Simulation summary

Compound; Symmetry; System; Method; Result; expt.
rock-salt yttrium arsenide; -; -; HSE06; formation energy per atom -1.77 eV atom⁻¹; formation enthalpy -77.4 kcal/mol (NaCl structure)
cubic PtBiSb (platinum bismuth antimonide); P213; -; r2SCAN+rVV10; formation energy per atom -0.39 eV atom⁻¹; -
tetragonal intermetallic Ti2TcHg; P4/mmm; -; r²SCAN; formation energy per atom -0.37 eV atom⁻¹; -
triclinic Na3Ni3PtO8 (sodium nickel platinum oxide); P-1; -; r2SCAN+U; average volume per atom 10.8 Å3/atom; -
tetragonal CuLaS4Si; I-4; -; HSE06; calculated smallest valence-to-conduction band separation at the same k-point 1.67 eV; -
NaCuTiS3; Pnma; -; r²SCAN; average volume per atom 19.4 Å3/atom; -
monoclinic intermetallic BaPd2Pb2; C2/m; -; r²SCAN; average volume per atom 27.0 Å3/atom; -
ScNi3Si2; P6/mmm; -; PBE; average volume per atom 13.2 Å3/atom; -
monoclinic intermetallic CeNb6Ru3; C2/m; -; r²SCAN; "density ρ 9.51 g/cc; decomposition energy (negative if stable) 80 meV per atom; atomization energy per atom 6.36 eV atom⁻¹; DOS(E_F) 0.67 per eV per atom"; -
tetragonal MgCoTe2 (magnesium cobalt telluride); I-42d; transition: Néel; r2SCAN+rVV10 fit to orders; "Weiss constant from a fit to ordered spin states -491 K; magnon bandwidth W from a fit to the energies of magnetic configurations 69 meV; magnon speed from a fit to the energies of magnetic configurations 32.1 km/s"; -
orthorhombic Ba3TiTc2O9 (barium titanium technetium oxide); Amm2; -; r²SCAN; "maximum atomic magnetic moment μ_max 1.49 Bohr magnetons; magnetisation μ_0M 0.00 T; energy of the lowest non-ferromagnetic order relative to the ferromagnetic state -399 meV per magnetic atom"; -
hexagonal F3H3O3Y2; P-6; -; DD-r2SCANH with spin-orbit coupling; DD-r²SCANH E_g(min. direct) − E_g(fundamental) 0.00 eV; -
cubic CsRbPd2Cl6 (cesium rubidium palladium chloride); Fm-3m; -; r²SCAN; "density ρ 4.33 g/cc; decomposition energy (negative if stable) 7 meV per atom; atomization energy per atom 3.08 eV atom⁻¹; DOS(E_F) 0.26 per eV per atom"; -
orthorhombic boron nitride (BN); Imm2; -; r²SCAN; formation energy per atom -1.30 eV atom⁻¹; BN (P63/mmc): formation enthalpy -250 kJ/mol, or -1.3 eV/atom (298 K, NIST-JANAF thermochemical tables)
monoclinic Li5OP; C2/m; -; QSGW with the vertex; "QP energy gap at the vertex-corrected QSGW level 3.16 eV; minimum direct band gap from QSGW with vertex corrections 3.47 eV"; -
tetragonal intermetallic NbNiPt; P42nm; spin polarization neglected; r²SCAN; formation energy per atom -0.51 eV atom⁻¹; -
trigonal Fe2Ga2S5 (iron gallium sulfide); P-3m1; -; r2SCAN+rVV10; "density ρ 4.02 g/cc; decomposition energy (negative if stable) 42 meV per atom; atomization energy per atom 4.13 eV atom⁻¹"; -
tetragonal Sc2Ni6B (scandium nickel boride); P4/mmm; -; r²SCAN; "maximum atomic magnetic moment μ_max 0.09 Bohr magnetons; magnetisation μ_0M 0.04 T; magnitude of the spin polarisation P at the Fermi energy 3 %; energy of the lowest non-ferromagnetic order relative to the ferromagnetic state 0.0 meV per magnetic atom"; -
La2NbSiN5; Cc; -; G0W0 from r2SCAN, before the exciton; calculated G0W0 band gap without excitonic effects 1.52 eV; -
trigonal intermetallic YbHfRe4; P-3m1; -; r²SCAN; bulk modulus 241 GPa; -
tetragonal CaFeO2 (calcium iron oxide); P-421m; -; r²SCAN; "current spin polarization along the optimal direction 0.0 %; largest altermagnetic band splitting 0.00 eV; average altermagnetic spin splitting 0.000 eV; stabilization energy of the best altermagnetic state over the best non-altermagnetic state -26.4 meV per magnetic atom"; -
double perovskite Ca2O6WZn; -; -; r²SCAN; formation energy per atom -2.71 eV atom⁻¹; -
orthorhombic LaScS3 (lanthanum scandium sulfide); Pnma; -; r2SCANh; "calculated smallest valence-to-conduction band separation at the same k-point 2.73 eV; density ρ 4.07 g/cc; decomposition energy (negative if stable) -26 meV per atom"; -
triclinic Ba5F10H2Se3; P1; -; GW (G0W0 from HSE06); calculated band-gap energy 3.45 eV; -